r2SCAN+U gives La2CoAl2O7 (P-421m) a maximum atomic magnetic moment μ_max of 2.48 Bohr magnetons, a J_s of 0.00 T and a ferromagnetic stabilization energy relative to the lowest competing magnetic order of -2 meV per magnetic atom.

LDA against the same mixture predicts that Pr3Pt3Bi4 intermetallic (I-43d, #220) (compare: mixture) has a formation energy with respect to competing phases (LDA) of 33 meV per atom.

r2SCAN+U gives the lithium cobalt iron oxide Li2CoFe3O6 (P1, #1) a theoretical band gap E_g of 1.39 eV.

r2SCAN meta-GGA predicts that U2ReB6 (Pbam) has an E_f of -0.60 eV atom⁻¹.

DFT (PBEsol) predicts that pyrochlore Y2Ti2O7 (compare: structure) has a GGA-PBEsol atomic volume of 11.53 Å3/atom and an E_f (PBEsol) of -3.427 eV atom⁻¹. Experiment gives it a volume of 11.70 Å³/atom (293 K, diffraction) and a formation enthalpy of -3874 kJ/mol, or -3.65 eV/atom (298 K).

r2SCAN+U gives the barium manganese tin oxide Ba4Mn3SnO12 (R-3m, #166) a ρ_calc of 6.40 g/cc and an energy relative to the most stable decomposition products of -3 meV per atom.

r2SCAN0 predicts that K3AlF6 (I4/m) has a theoretical min. direct gap of 10.28 eV, a ρ_calc of 2.83 g/cc and an energy relative to the most stable decomposition products of 5 meV per atom.

r2SCAN meta-GGA gives Li4CrH4O (I4/m) a volume per atom of 7.9 Å3/atom.

r2SCAN meta-GGA predicts that the copper manganese oxide CuMn2O4 (Imma, #74) has a ρ_calc of 5.45 g/cc. Experiment gives CuMn2O4 (Fd-3m) a density of 5.01 g/cm³.

r2SCAN+rVV10 gives the iron hafnium bromide Fe2HfBr10 (P2/c, #13) a reaction energy for loss of bromine as a solid of 0.51 eV per Br atom and a first-step mass loss due to Br release of 7.3 %.

r2SCAN meta-GGA gives the potassium osmium oxide K3Os4O12 (P4/mmm, #123) a maximum atomic magnetic moment μ_max of 0.89 Bohr magnetons, a J_s of 0.00 T, a modulus of the electron spin polarization P(E_F) of 0.0 % and a ferromagnetic stabilization energy relative to the lowest competing magnetic order of -90 meV per magnetic atom.

r2SCAN meta-GGA predicts that ZrCu4In (F-43m) has a net magnetization of 0.00 Bohr magnetons per atom.

PBE with spin-orbit coupling, by independent particles and with the shift to HSE06's gap, at long wavelengths predicts that BiCuSCl2 (Cmcm) (gap: HSE06, wavelength: 1550, thickness: 500) has a static refractive index (independent-particle approximation with spin-orbit coupling) of 3.00 and a long-wavelength birefringence in the independent-particle approximation with spin-orbit coupling of 0.298.

r2SCAN meta-GGA gives Fe3Ir4Al intermetallic (P-3m1, #164) an E_f of -0.41 eV atom⁻¹.

r2SCAN+U gives the nickel cobalt oxide Ni3Co4O9 (Imm2, #44) a maximum atomic magnetic moment μ_max of 2.70 Bohr magnetons, a J_s of 0.00 T and a ferromagnetic stabilization energy relative to the lowest competing magnetic order of -87 meV per magnetic atom.

r2SCAN meta-GGA gives ThPb intermetallic (Cmcm, #63) a ρ_calc of 11.41 g/cc, an energy relative to the most stable decomposition products of 54 meV per atom, a cohesion energy of 4.81 eV atom⁻¹ and a Fermi-level density of states of 0.41 per eV per atom. In the lab, ThPb (tetragonal, related to α-ThSi2, I41/amd) shows a density of 12.51 g/cm³ (X-ray density, X-ray powder diffraction).

r2SCAN+rVV10 gives the cadmium gallium antimonide Cd3GaSb3 (P21/c, #14) a ρ_calc of 6.21 g/cc, an energy relative to the most stable decomposition products of 55 meV per atom and a cohesion energy of 2.25 eV atom⁻¹.

HSE06 hybrid DFT gives delafossite CuGaO2 (R-3m, #166) a theoretical band gap E_g of 2.45 eV. In the lab, it shows a band gap of 2.55 eV (powder, optical absorption).

r2SCAN meta-GGA gives EuNiGaAl3 (Cmcm) an E_f of -0.52 eV atom⁻¹.

r2SCAN meta-GGA predicts that GdCu2NiO6 (P-1) has a ρ_calc of 5.63 g/cc, an energy relative to the most stable decomposition products of 185 meV per atom and a cohesion energy of 4.74 eV atom⁻¹.

HSE06 hybrid DFT gives the cesium potassium sulfide CsKS3 (Cmc21, #36) a theoretical min. direct gap of 2.62 eV.

r2SCAN meta-GGA gives the potassium platinum telluride KPt2Te3 (R-3m, #166) a ρ_calc of 7.39 g/cc and an energy relative to the most stable decomposition products of -41 meV per atom.

DFT (PBE) gives GeF2 (P41212, #92) a volume per atom of 18.9 Å3/atom. In the lab, GeF2 (P212121) shows a volume of 16.73 Å³/atom (diffraction).

r2SCAN meta-GGA gives the cesium gadolinium oxide CsGdO2 (P63/mmc, #194) an E_f of -2.81 eV atom⁻¹.